Simulation summary

Task: estimate the MS2 result for the (110) surface of rock salt lithium chloride (Fm-3m, #225) (3.6 Å film).
Answer: computed lowest direct bandgap 5.789 eV
Measurements on bulk LiCl (rock-salt, Fm-3m) find a band gap of 9.5 eV (approximate).

Task: estimate the HSE06@PBE result for a freestanding sheet of α-molybdenum(IV) telluride (1 layer).
Answer: computed lowest direct bandgap 1.573 eV
In the lab, bulk MoTe2 (P63/mmc) shows a smallest direct gap of 1.03 eV (room-temperature photoluminescence).

Q: What does PBE give for ordered Mg0.5Cd0.5S (P3m1, #156)?
A: The computed lowest direct bandgap is 1.917 eV.

Task: estimate the PBE+D3(BJ) result for o-silicon diphosphide (Pbam, #55).
Answer: computed lowest direct bandgap 0.600 eV
Experiment gives it an optical gap of 1.89 eV (300 K, optical absorption).

Q: What does HSE06 give for CdPbTe2 (R-3m, #166) (remark: doubtful: the gap is so narrow that the bands may be crossed or inverted)?
A: The computed lowest direct bandgap is 1.353 eV.

Task: estimate the PBE result for the (10-10) surface of Sn3SeTe2 (P-3m1, #164) (7.6 Å film).
Answer: computed lowest direct bandgap 0.494 eV

Q: What does LDA give for cubic lanthanum oxide fluoride (F-43m, #216)?
A: The computed lowest direct bandgap is 5.094 eV.

Q: What does PBEsol+D3 give for lonsdaleite (C) (P63/mmc)?
A: The computed lowest direct bandgap is 4.984 eV.
As measured, C (diamond, Fd-3m) has a smallest direct gap of 7.02 eV (single crystal, 295 K, reflectance).

Q: What does LDA give for SnPbI6 (R3, #146)?
A: The computed lowest direct bandgap is 0.743 eV.

Q: What does WC give for the (100) surface of ordered Mg0.2Cd0.8S0.8Te0.2 (I-4m2, #119) (4.3 Å film)?
A: The computed lowest direct bandgap is 1.823 eV.

Task: estimate the HSE03 result for β-YDS.
Answer: computed lowest direct bandgap 6.390 eV

Q: What does HSE06 give for the (010) surface of ordered Sn0.5Ge0.5Te (Cm, #8) (8.6 Å film)?
A: The computed lowest direct bandgap is 0.945 eV.

Task: estimate the LDA result for a sheet of MgZnCl4 (P2/m) (1 layer).
Answer: computed lowest direct bandgap 4.406 eV

Task: estimate the RPBE result for the (001) surface of rock-salt AgCl (Fm-3m) (11.2 Å film).
Answer: computed lowest direct bandgap 2.355 eV
Measurements on bulk AgCl (Fm-3m) find a smallest direct gap of 5.15 eV.

Task: estimate the rSCAN result for 2H-tungsten(IV) telluride (P6_3/mmc, #194).
Answer: computed lowest direct bandgap 0.991 eV

Task: estimate the HSE06@PBE result for the (001) surface of rock salt sodium fluoride (Fm-3m, #225) (11.7 Å film).
Answer: computed lowest direct bandgap 7.684 eV
Measurements on bulk NaF (Fm-3m) find a band gap of 11.5 eV (approximate).

Q: What does HSE06 give for ZnMgAsCl (P3m1, #156)?
A: The computed lowest direct bandgap is 0.538 eV.

Task: estimate the r2SCAN result for Al2PAs (R3m).
Answer: computed lowest direct bandgap 2.616 eV

Q: What does PBEsol give for the (11-20) surface of SiC3 (R3m, #160) (4.2 Å film)?
A: The computed lowest direct bandgap is 0.492 eV.

Q: What does HSE06@PBE give for a freestanding sheet of ordered GeS0.5Se0.5 (Pmc2_1, #26) (4 layers)?
A: The computed lowest direct bandgap is 1.357 eV.
Experiment gives bulk GeS0.5Se0.5 (alloy, Pnma) a smallest direct gap of 1.38 eV (polarised absorption and photoreflectance).

Q: What does PBEsol+D3(BJ) give for chalcopyrite AgGaSe2 (I-42d) (remark: doubtful: the gap is so narrow that the bands may be crossed or inverted)?
A: The computed lowest direct bandgap is 0.122 eV.
Experimentally, it has a band gap of 1.8 eV (powder, optical band gap).

Q: What does PBEsol give for the (11-20) surface of BiNaSe2 (R3m, #160) (9.8 Å film)?
A: The computed lowest direct bandgap is 1.374 eV.

Task: estimate the HSE06@PBE result for a freestanding sheet of alpha-gallium monotelluride (1 layer) (remark: doubtful: the k-mesh, or the interpolation on it, may be too coarse).
Answer: computed lowest direct bandgap 1.767 eV
Experimentally, GaTe (C2/m) has a band gap of 1.67 eV (nanostructure, 4 layers, room-temperature photoluminescence peak).

Q: What does HSE03 give for the (010) surface of gamma-tellurium(IV) oxide (7.7 Å film)?
A: The computed lowest direct bandgap is 4.068 eV.
In experiments on bulk TeO2 (alpha-TeO2 (paratellurite), P41212), the smallest direct gap is 3.79 eV (powder, diffuse reflectance spectroscopy).